When W3VSi2C6 (P3m1, #156) (pressurized to 5 GPa) is calculated with DFT-PBEsol, the volume is 11.4 Å³ per atom.
We ran SG4 on Zn2PbSiN4 (Pm) and found that its calculated VBM–CBM gap is 0.00 eV.
We ran DFT-PBEsol on HfZrTa2V4Ge4 (I4mm) and found that its volume is 15.5 Å³ per atom.
We ran DFT-PBEsol on ScInCO (P63mc, #186) and found that its calculated minimum vertical band gap is 0.875 eV.
When RhCuAl2 (P4/mmm, #123) is calculated with DFT-PBEsol, the electron-phonon resistivity at 300 K is 13.5 μΩ-cm.
We ran rVV10 on NaZnCl3 (Cmc21, #36) and found that its softest optical mode frequency at q = 0 (negative if unstable) is 29.35 cm-1.
We ran DFT-HSE06 on FrAgF5 (C2/m, #12) (-1% (010) biaxial strain) and found that its volume is 19.2 Å³ per atom.
When TaNb7AlGaGe2 (P1, #1) is calculated with DFT-HSE06, the calculated VBM–CBM gap is 0.00 eV.
We ran SevenNet-l3i5 (machine-learned potential) on SrBaZnN2 (I4mm, #107) and found that its G_H is 19.26 GPa, its modulus of elasticity (Hill average) is 51.21 GPa, its single-crystal elastic constant C11 is 78.66 GPa, its single-crystal elastic constant C12 is 24.36 GPa, its single-crystal elastic constant C13 is 37.90 GPa and its single-crystal elastic constant C33 is 102.0 GPa.
We ran MACE-MPA-0 (machine-learned potential) on LuSc2Co3C6 (C2, #5) and found that its transverse wave speed c_T in a polycrystalline solid is 3.928 km s⁻¹ and its θ_D from elastic constants is 587.1 K.
We ran DFT-PBEsol on Rb2PdF5 (P4/mmm, #123) (-1.2% (100) biaxial strain) and found that its D(E) averaged from about 0.2 eV below to about 0.2 eV above E_F is 0.063 states/eV per atom, its E_strain is 1.443 meV per atom and its average in-plane stress (tensile positive) is -1.032 GPa.
When LuCo2Ge2 (Fmmm, #69) is calculated with optB86b-vdW, the D(E) averaged from about 0.4 eV below to about 0.4 eV above E_F is 0.663 states/eV per atom.
As measured, unstrained SiO2 (C2221) has a volume of 15.08 Å³/atom (diffraction). We ran DFT-HSE06 on orthorhombic tridymite (SiO2) (C2221, #20) (-1% (100) biaxial strain) and found that its volume is 15.1 Å³ per atom.
When Zr2HfC2N (P-3m1, #164) is calculated with AM05, the D(E) averaged from about 0.2 eV below to about 0.2 eV above E_F is 0.177 states/eV per atom.
When Tl2O (P-3m1) (on the lattice of Cs2O) is calculated with DFT-HSE06, the calculated VBM–CBM gap is 1.03 eV.
When HfPt (Pm-3m) is measured, the volume is 16.85 Å³/atom (diffraction). We ran DFT-r2SCAN on HfPt (Pmma, #51) and found that its volume is 18.3 Å³ per atom.